Calculated properties

fluorite hafnium dihydride (Fm3̄m); DFT (r2SCAN); V/N: 8.7 A^3/atom; vs experiment: HfH2 (I4/mmm): volume 8.79 Å³/atom (diffraction)